DFT results

At the HISS level, Pb3Ca2O8 (C2/m) (at p = 15 GPa) shows a theoretical band gap of 3.61 eV.

According to PBEsol+U, Ga2Ir2Gd (I4/mmm) (ε_[001] = +1%, uniaxial) has a theoretical band gap of 0.00 eV.

According to hybrid DFT (HSE06), AlInB2N4 (Pmm2) has a theoretical band gap of 3.55 eV.

At the hybrid DFT (HSE06) level, ordered LiCl0.75Br0.25 (Pm-3m) (+2.4% equibiaxial strain in (001), other strain components zero) shows a theoretical band gap of 7.01 eV.

At the mBEEF level, In2N (P6_3mc) (using the Sc2N cell parameters) shows a theoretical band gap of 0.00 eV.

At the SOGGA11 level, NaKRbP (P6_3mc) (remark: doubtful: it relaxed to a cell whose proportions differ from the given one's by over 8%) shows a theoretical band gap of 0.18 eV.

At the hybrid DFT (HSE06) level, CoIr3Sb4Te4 (R3) (+2.4% biaxial strain in the (0001) plane) shows a theoretical band gap of 1.10 eV.

According to hybrid DFT (HSE06), yavapaiite-type SrGeP2O8 (C2/m) has a theoretical band gap of 6.46 eV.

At the B1WC level, monoclinic indium monoselenide (C2/m) shows a theoretical band gap of 1.70 eV. As measured, InSe (hexagonal) has a band gap of 1.32 eV (30 K).

According to hybrid DFT (HSE06), chalcopyrite magnesium germanium phosphide (ε_[001] = +2.4%, uniaxial) has a theoretical band gap of 2.28 eV. In the lab, unstrained MgGeP2 (sphalerite, F-43m) shows a band gap of 2.0 eV.

According to DFT (LDA), ZnSr2BaSi2O8 (P-3m1) (-2.25% equibiaxial strain in (11-20), other strain components zero) has a theoretical band gap of 4.78 eV.

At the evGW0@r²SCAN level, Ga2AlP2Bi (I-4m2) (using the Ga2AlP2Sb cell parameters) shows a theoretical band gap of 0.84 eV.

At the evGW0@r²SCAN level, cubic hafnium(IV) nitride (I-43d) shows a theoretical band gap of 1.53 eV. Measurements on it find a band gap of 1.8 eV (at an unstated temperature, by x-ray absorption and emission).

At the RS-DDH level, ordered Ga0.2Al0.8N (I-4) (at p = 5 GPa) shows a theoretical band gap of 5.05 eV.

At the LDA (VWN) level, tantalum digermanide (I4/mmm) shows a theoretical band gap of 0.00 eV. Experiment gives TaGe2 (C40, P6222) a band gap of 0 eV (a metal, no gap).

At the hybrid DFT (HSE06) level, tantalum nitride (P-62m) ((0001)-plane biaxial strain: +1.6%) shows a theoretical band gap of 0.00 eV. In experiments on unstrained TaN (ε, hexagonal, P-62m), the band gap is 0 eV (a metal, no gap).